First-principles data

Q: What does PBE0 give for inverse Heusler Mn$_2$CoAl (+2.4% isotropic strain within the (001) plane) (remark: doubtful)?
A: The largest spin moment on one atom is 3.776 μB.

Task: estimate the DFT (r2SCAN) result for Sr$_3$HfMn$_2$O$_9$ (P$\bar{3}$m1, no. 164).
Answer: largest spin moment on one atom 2.810 μB

In experiments on YbMn2SbBi (alloy, P-3m1), the ordered moment is 3.5 μB (for Mn, 2 K, neutron diffraction).
Q: What does DFT (PBEsol) give for YbMn2SbBi (P3m1) (remark: 4f moments left out)?
A: The largest spin moment on one atom is 3.732 μB.

Q: What does DFT (PBEsol) give for HfTi$_2$VO$_8$ (Pmmm, no. 47)?
A: The largest spin moment on one atom is 0.989 μB.

Task: estimate the DFT (PBE) result for Co$_{10}$Ni$_{12}$AlC$_6$ (Fm$\bar{3}$m, no. 225).
Answer: largest spin moment on one atom 1.970 μB

Task: estimate the PBE+U result for Li$_2$Mn$_2$BiO$_6$ (C2/m, no. 12).
Answer: largest spin moment on one atom 3.830 μB

Q: What does hybrid DFT (HSE06) give for KCrP$_2$O$_7$ (C2, no. 5)?
A: The largest spin moment on one atom is 2.877 μB.

Q: What does PBE+U give for MnBiS2Cl (C2/m) (+1% biaxial strain in the (001) plane)?
A: The largest spin moment on one atom is 4.553 μB.

Q: What does DFT (r2SCAN) give for MoPO5 (P4/n)?
A: The largest spin moment on one atom is 0.873 μB.

Q: What does DFT (r2SCAN) give for Mg$_4$OsN$_4$ (P$\bar{4}$3m, no. 215) (remark: doubtful)?
A: The largest spin moment on one atom is 1.217 μB.

Task: estimate the PBE+U result for SrNiSi$_2$O$_6$ (C2/c, no. 15).
Answer: largest spin moment on one atom 1.810 μB

Task: estimate the DFT (LDA) result for Ni$_4$SiGeO$_8$ (F$\bar{4}$3m, no. 216).
Answer: largest spin moment on one atom 1.518 μB